Calculated properties

layered hexagonal ScN was studied in DFT (PBE) (remark: without LO-TO splitting), where its ω_max(Γ) equals 497 cm-1. Measurements on ScN (Fm-3m) find a highest zone-centre phonon of 340.7 cm⁻¹ (film, spectroscopic ellipsometry).

CuSnO₂ [P4mm] was studied in MACE-MPA-0 (machine-learned potential) (remark: doubtful: it includes the strain energy of another functional's geometry), where its formation enthalpy equals -0.95 eV/atom.

HgCdTe₂ [P3m1] was studied in PET-OMat-S (machine-learned potential), where its average volume per atom equals 36.7 Å3/atom.

L12 Ni₃Pt (on the lattice of MnNi3) was studied in WC, where its near-Fermi-level density of states (DOS, window half-width ≈ 0.2 eV) equals 1.630 states/eV per atom, its spin polarisation near the Fermi level equals -57.31 % and its largest on-site spin moment equals 0.617 Bohr magnetons.

CrWGe₂Si₂ [Amm2] (+2% biaxial strain in the (100) plane, other dimensions held) was studied in r2SCAN meta-GGA, where its ΔE vs. the undeformed cell equals 16.14 meV per atom and its average in-plane stress (σ_xx + σ_yy)/2 (tensile > 0) equals 9.036 GPa.

Within r2SCAN meta-GGA, Cd₂FeRuO₆ [Cmcm] is found to have a net magnetic moment μ of 0.59 μB per atom.

VNbN₂ [P3m1] was studied in DFT (PBE), where its mean Fermi velocity ⟨v_F⟩ equals 2.605 10⁵ m/s.

Ni₄YB [P6/mmm] was studied in DFT (PBE), where its formation enthalpy equals -0.49 eV/atom.

Within PBEsol+D3, BiSbSe₃ [R3m] is found to have an average volume per atom of 26.8 Å3/atom.

Within DFT-LDA, MgCuNi [P3m1] (on the lattice of NiCuIn) is found to have a calculated band gap E_g of 0.00 eV.

Within DFT-LDA, MoWSe₄ [Pmma] is found to have a calculated smallest direct gap of 1.094 eV. When MoWSe4 (alloy, P63/mmc) is measured, the smallest direct gap is 1.56 eV (optical absorption at room temperature).

Mn₃S₄ [Fd-3m] was studied in HSE06 hybrid DFT (remark: not the ground state), where its net magnetic moment μ equals 1.86 μB per atom.